Simulation summary

At the vdW-DF-C09 level, orthorhombic Fe3Co4PtNi4 in Pmm2 shows a total magnetic moment per atom of 1.43 Bohr magnetons per atom.
At the DFT-LDA level, trigonal EuAl2Si2 in P-3m1 shows a total magnetic moment per atom of 1.39 Bohr magnetons per atom. As measured, it has a saturation moment per atom of 1.4 μB (single crystal, in a saturating field, 2 K, SQUID magnetisation).
At the LDA (VWN) level, L10 FeNi shows a total magnetic moment per atom of 1.60 Bohr magnetons per atom. In experiments on FeNi (alloy, Fm-3m), the saturation moment per atom is 1.64 μB (magnetic induction).
At the GGA-PBE level, hexagonal Mn6GaBi in P-6m2 (ε_[0001] = -0.8%, uniaxial) shows a total magnetic moment per atom of 1.34 Bohr magnetons per atom.
According to DFT-LDA, FeNi2 in I4/mmm (+2.4% biaxial strain in the (001) plane) has a total magnetic moment per atom of 1.31 Bohr magnetons per atom. Experimentally, unstrained FeNi2 (alloy, Fm-3m) has a saturation moment per atom of 1.444 μB (2 K, SQUID).
At the DFT-LDA level, monoclinic Mn2Ni4ZnGe in C2/m shows a total magnetic moment per atom of 1.02 Bohr magnetons per atom.
According to DFT-LDA, tetragonal ZnFeO2 in P4/mmm (in the unit cell of CdFeO2) has a total magnetic moment per atom of 0.76 Bohr magnetons per atom.
According to GGA-PBEsol, YCoPb5 in P4/mmm has a total magnetic moment per atom of 0.13 Bohr magnetons per atom.
At the GGA-PBE level, cubic CoCu2 in Fm-3m shows a total magnetic moment per atom of 0.51 Bohr magnetons per atom.
At the GGA-PBE level, trigonal Co3Al in P-3m1 (ε_[11-20] = -3%, uniaxial) shows a total magnetic moment per atom of 0.00 Bohr magnetons per atom.
According to r²SCAN, Ruddlesden–Popper Sr2FeO3F (-0.5% biaxial strain parallel to (001)) has a total magnetic moment per atom of 0.68 Bohr magnetons per atom.
According to WC, half-Heusler TmNiSb (remark: doubtful: the run may have ended in a false, metastable or unconverged electronic or spin state) has a total magnetic moment per atom of 0.57 Bohr magnetons per atom.